Computed values

In experiments on TiO2 (P42/mnm), the volume is 10.41 Å³/atom (diffraction). According to r2SCAN, TiO2(H) has a cell volume per atom of 12.8 Å^3/atom.
According to r2SCAN, CrRh12Pt3 in P4/mmm has a cell volume per atom of 14.0 Å^3/atom.
Experiment gives NiBaN (Pnma) a volume of 19.89 Å³/atom (diffraction). At the r2SCAN level, NiBaN in P4/mmm, no. 123 shows a cell volume per atom of 19.5 Å^3/atom.
At the r2SCAN level, Cu2AgHS2O10 in C2/m, no. 12 shows a cell volume per atom of 11.1 Å^3/atom.
According to r2SCAN, SrMgPH in R-3m has a cell volume per atom of 20.9 Å^3/atom.
According to r2SCAN, PdCu3Al2 in Fddd has a cell volume per atom of 12.9 Å^3/atom.
At the r2SCAN level, Cs4O6 in P1, no. 1 shows a cell volume per atom of 23.3 Å^3/atom.
At the r2SCAN level, PtPd2W in P4mm, no. 99 shows a cell volume per atom of 15.1 Å^3/atom.
Experimentally, C10H12S4 (P-1) has a volume of 11.13 Å³/atom (120 K, diffraction). According to r2SCAN+rVV10, C10H12S4 in P-1 has a cell volume per atom of 10.5 Å^3/atom.
According to r2SCAN, CuSr2SbS5 in Cmc2_1, no. 36 has a cell volume per atom of 23.1 Å^3/atom.
According to r2SCAN, SnGa2In2 in C2/m, no. 12 has a cell volume per atom of 23.8 Å^3/atom.
At the r2SCAN level, PtIrRh in P4/nmm, no. 129 shows a cell volume per atom of 14.4 Å^3/atom.
According to r2SCAN, CrFe5Pt6 in Cmmm has a cell volume per atom of 14.0 Å^3/atom.
According to r2SCAN+rVV10, Ba3O2Br in P2_1/m, no. 11 has a cell volume per atom of 33.3 Å^3/atom.
According to r2SCAN, YbNb(BO3)2 in R-3 has a cell volume per atom of 11.1 Å^3/atom.
As measured, Ba6Mg11F34 (P-1) has a volume of 13.25 Å³/atom (diffraction). At the r2SCAN level, Ba6Mg11F34 in P-1 shows a cell volume per atom of 13.2 Å^3/atom.